1. AgSbS2 (I4_1/amd, No. 141): PBEsol volume per atom 20.3 A^3/atom [lab value: AgSbS2 (C2/c): volume 23.17 Å³/atom (diffraction)]
2. Sn5Pb2Si3 (Imm2, No. 44): MACE-MPA-0 (machine-learned potential) (remark: doubtful: it relaxed to a cell whose proportions differ from the given one's by over 8%) volume per atom 31.6 A^3/atom
3. ZnS (P3m1, No. 156), -1.6% biaxial strain in the (11-20) plane: Stillinger-Weber (force field) volume per atom 19.5 A^3/atom [lab value: unstrained ZnS (10-layer polytype, P63mc): volume 19.76 Å³/atom (diffraction)]
4. Si5C3 (P-4m2, No. 115), at 6 GPa: non-SCC DFTB (tight binding) volume per atom 13.2 A^3/atom
5. V10Ru (C2/m, No. 12): PBEsol volume per atom 12.9 A^3/atom
6. TiRhPtCu (Pmmm, No. 47): HSE06 volume per atom 13.7 A^3/atom
7. MgTiVO4 (Cm, No. 8): MACE-MPA-0 (machine-learned potential) (remark: not the ground state) volume per atom 10.8 A^3/atom
8. D019 Fe3Ge (P6_3/mmc, No. 194), spins parallel: TM volume per atom 11.7 A^3/atom [lab value: Fe3Ge (P63/mmc): volume 12.21 Å³/atom (diffraction)]
9. RbKHgTe (F-43m, No. 216): LDA volume per atom 33.5 A^3/atom
10. NbCu2CoAl2 (Pmma), +2% uniaxial strain along [010]: HSE06 volume per atom 13.1 A^3/atom
11. C4H6Se4 (P2_1/c, No. 14): r2SCAN+D3(BJ) (remark: doubtful: the cell's symmetry or starting geometry may have kept it from a lower structure) volume per atom 12.8 A^3/atom
12. Cd2Ga2Sn3 (P-1, No. 2): PBEsol volume per atom 23.7 A^3/atom
13. Y4Hf3 (I4/mmm, No. 139), +1% biaxial strain in the (001) plane: r²SCAN volume per atom 28.0 A^3/atom
14. CaCuO2 (Cmmm, No. 65): vdW-DF-cx volume per atom 11.7 A^3/atom
15. CaZr4N5 (I4/m): PBEsol volume per atom 12.1 A^3/atom
16. Mo2TiVSe8 (Pmm2, No. 25): r2SCAN+D3(BJ) volume per atom 20.7 A^3/atom